Computed values

HfZrSi₂ (P2₁/c, monoclinic), [001] axis strained uniaxially by -1.5%
functional: DFT-PBEsol
distance from Hf to its farthest first-shell neighbor: 2.886 Å
mean strain normal to the load axis: 0.425 %

γ′-trinickel aluminide
functional: PET-OMat-S (machine-learned potential)
E_f: -0.43 eV/atom
experiment: formation enthalpy = -150.8 kJ/mol (298 K)

Zn2SnGeO6 (R3)
functional: PET-OMat-S (machine-learned potential)
mean atomic volume: 11.1 A^3/atom

2H-SiC (P63mc)
functional: WC
electron band mass: 0.35 m0
experiment: SiC (phase not stated): electron mass = 0.6 m_e (mean value)

cadmium(II) chloride (R3̄m, rhombohedral), +0.75% (0001) biaxial strain
functional: r2SCAN+D3(BJ)
calculated lowest direct bandgap: 4.224 eV
experiment: unstrained CdCl2 (R-3m): band gap = 6.4 eV (single crystal, near-normal-incidence reflectance)

NbW₂Mo (Pm, monoclinic)
functional: SCAN
remark: doubtful: it includes the strain energy of another functional's geometry
energy relative to the P2/m ordering: -0.038 meV/atom

HfMoN₂ (P6̄m2, hexagonal), at 3 gigapascals
functional: LAK
mean atomic volume: 11.1 A^3/atom

Mg₇Hf (Fm3̄m, cubic)
functional: MACE-MPA-0 (machine-learned potential)
bulk modulus K: 43 GPa

P2Se5 (Fdd2), +2.4% biaxial strain in the (100) plane
functional: DFT-PBEsol
mean atomic volume: 28.9 A^3/atom
experiment: unstrained P2Se5 (P21/c): volume = 26.97 Å³/atom (295 K, diffraction)

Mg₂GeTiO₆ (Cc, monoclinic)
functional: DFT-PBE
orientationally averaged effective hole mass (harmonic average): 3.886 m0

Ru₂Ir (Immm, orthorhombic)
functional: optB88-vdW
electronic density of states near the Fermi level (within about 0.2 eV): 1.013 states/eV per atom
average band velocity magnitude at EF: 5.781 10⁵ m/s

CaMgS₂ (P4/mmm, tetragonal)
functional: DFT-PBEsol
polycrystalline shear modulus in the Voigt-Reuss-Hill approximation: 45.62 GPa
modulus of elasticity (Hill average): 111.9 GPa
C11: 127.1 GPa
C12: 47.45 GPa
C13: 29.96 GPa